Computed values

Na3S3SbSe [#160], -2.25% equibiaxial strain in (0001) by MACE-MPA-0 (machine-learned potential) -> ΔE vs. the undeformed cell 1.234 meV per atom, average in-plane stress (tensile positive) -0.416 GPa
HgMnTe2 [P-4m2] by GGA-PBEsol (remark: not the ground state; doubtful) -> DOS within ~0.2 eV of EF 0.118 states/eV per atom, spin polarization around the Fermi energy 5.19 %
GeInS4Sb [#119] by LDA -> DOS within ~0.2 eV of EF 0.152 states/eV per atom
Ni-Ag-Al compound Ni3Ag3Al2 [#25], -2% equibiaxial strain in (001) by GGA-PBE -> calculated energy band gap 0.0 eV
tungsten molybdenum nitride (W4MoN5) [#187], +3% [0001] uniaxial strain, lateral dimensions fixed by GGA-PBE -> calculated energy band gap 0.0 eV
aluminum sulfide (Al2S3) [#167] by GGA-PBEsol -> lowest q = 0 optical phonon frequency ν_opt (minus sign if imaginary) 166.4 cm-1
Rb2PtS2 [Immm], -3.6% uniaxial strain along [100], other dimensions held by r²SCAN -> electron effective mass 0.71 m_e
Fe-Co-Pd-Ni compound Fe2Co2PdNi [#8] by EAM (force field) -> lowest q = 0 optical phonon frequency ν_opt (minus sign if imaginary) 126.2 cm-1
strontium gallium hydride (SrGa2H2) [#164] by GGA-PBEsol -> mean atomic volume 15 Å³/atom [experiment: volume = 15.71 Å³/atom (diffraction)]
calcium aluminum niobium sulfide (Ca2AlNbS6) [#146] by PET-OMat-S (machine-learned potential) -> heat of formation -1.3 eV atom⁻¹
vanadium tungsten molybdenum sulfide (V2WMoS8) [#25] by LDA (remark: doubtful) -> DOS within ~0.4 eV of EF 0.458 states/eV per atom
barium strontium zirconium oxide (BaSrZr2O6) [#38] by BLYP -> electron effective mass 0.55 m_e
zirconium cobalt arsenide (ZrCoAs) [#216] by MACE-MPA-0 (machine-learned potential) -> incompressibility 193 GPa
HfN [P63/mmc], +0.5% biaxial strain in the (0001) plane by r²SCAN (remark: doubtful) -> avg. Fermi velocity vF 5.016 10⁵ m/s
FGeH6P, two-dimensional (2D) nanosheet by PW91 (remark: doubtful) -> ionisation energy 6.5 eV
GaSb [I-4m2], -1.5% uniaxial strain along [110] by GGA-PBEsol (remark: doubtful) -> ΔE vs. the undeformed cell 2.172 meV per atom
titanium niobium carbide (TiNbC) [#156], -1.5% (0001) biaxial strain, out-of-plane dimension fixed by r²SCAN -> DOS within ~0.2 eV of EF 0.895 states/eV per atom, avg. Fermi velocity vF 2.780 10⁵ m/s
CrGeTe3, two-dimensional (2D) nanosheet, +3.2% in-plane biaxial strain by rSCAN -> calculated energy band gap 0.9 eV
GeMg2O6Si [#146] by GGA-PBE -> density 4.258 g/cm3, nearest-neighbor distance averaged over all atoms 1.867 Å, a 4.902 Å, lattice parameter c 13.79 Å, average distance from the Si site to its 6 nearest neighbors 1.823 Å
HfO4Si [#216], -1.5% equibiaxial strain in (001) by GGA-PBE -> mean atomic volume 23 Å³/atom [experiment: unstrained HfO4Si (I41/amd): volume = 10.73 Å³/atom (diffraction)]
Br3Cl3K2Re [#160], +3% [0001]/[1-100] shear strain by GGA-PBE -> magnetic moment 0.3 Bohr magnetons per atom
C5GeSi6 [#156] by optB88-vdW -> mean atomic volume 13 Å³/atom
Mo-Pt-Al compound Mo6PtAl [#115], uniaxial strain ε = -3% along [100] by EAM (force field) -> mean atomic volume 16 Å³/atom
α-BeCl2 [Ibam], -2% biaxial strain in the (100) plane by r2SCAN+D3(BJ) -> lowest q = 0 optical phonon frequency ν_opt (minus sign if imaginary) 74.42 cm-1
Au [Fm-3m] by EAM (force field) -> mean atomic volume 18 Å³/atom [experiment: volume = 16.96 Å³/atom (diffraction)]
copper nickel indium antimonide (Cu3Ni3In2Sb2) [#25] by PET-OMat-S (machine-learned potential) (remark: without LO-TO splitting) -> highest optical phonon frequency at Γ 252 cm-1
GeO8SiSn2 [#6], +1.5% equibiaxial strain in (001) by LDA -> electron effective mass 0.22 m_e
NaPt3Al [P6/mmm] by TPSS (remark: doubtful) -> DOS within ~0.2 eV of EF 0.330 states/eV per atom
titanium sulfide (TiS2) [#164] by PBE+D3(BJ) -> C13 12.14 GPa, C33 60.57 GPa, C44 21.42 GPa, Poisson's ratio (Voigt–Reuss–Hill average) 0.193
lead strontium zirconium oxide (PbSrZr2O6) [#225] by GGA-PBEsol (remark: without LO-TO splitting) -> highest optical phonon frequency at Γ 848 cm-1
Zn2SeTe [P3m1], +4.5% shear strain between [11-20] and [1-100] by GGA-PBE -> calculated Eg^dir 0.314 eV [experiment: unstrained ZnSe0.5Te0.5 (alloy, F-43m): band gap = 2.3 eV]
Ga2Ge2Te5 [#164], +3% (0001) biaxial strain, out-of-plane dimension fixed by rev-vdW-DF2 -> average in-plane stress (tensile positive) 2.624 GPa